First-principles data

HSE06 predicts that RbTl3Br2Cl2 (R-3m) has a calculated min. direct gap of 3.61 eV.
HSEsol predicts that BaCu2TiSe4 (No. 57) has a calculated min. direct gap of 2.05 eV, a density of 5.41 g/cm^3 and an energy above the convex hull of competing phases of 6 meV atom⁻¹.
HSE06 predicts that Lu3Zn3Ge2SbO14 (No. 150) has a calculated min. direct gap of 4.67 eV, a calculated energy gap including spin-orbit interaction of 4.56 eV, a density of 7.00 g/cm^3 and an energy above the convex hull of competing phases of 75 meV atom⁻¹.
HSE06 predicts that CuGa2AlO5 (No. 187) has a calculated min. direct gap of 4.10 eV, a density of 5.59 g/cm^3 and an energy above the convex hull of competing phases of 40 meV atom⁻¹.
r²SCAN+rVV10 predicts that ReO3Cl (Immm) has a calculated min. direct gap of 2.28 eV.
HSE06 gives La2AlRhO6 (No. 14) a calculated min. direct gap of 3.53 eV.
Experimentally, TiO2 (Pbcn) has a density of 4.37 g/cm³ (srilankite). Experimentally, TiO2 (anatase, I41/amd) has a smallest direct gap of 3.98 eV (experiment quoted from earlier work). r²SCANh gives TiO2-II (No. 60) a calculated min. direct gap of 3.98 eV, a density of 4.37 g/cm^3 and an energy above the convex hull of competing phases of 9 meV atom⁻¹.
HSE06 predicts that CaWO4 (No. 141) has a calculated min. direct gap of 6.03 eV.
HSE06 predicts that Y2SbS3I3 (P21/m) has a calculated min. direct gap of 2.41 eV.
r²SCAN predicts that Lu2Hf4O11 (No. 8) has a calculated min. direct gap of 5.03 eV.
HSE06 gives GeTe (No. 166) a calculated min. direct gap of 0.40 eV.
r²SCAN predicts that BaCaSi (Pnma) has a calculated min. direct gap of 0.44 eV.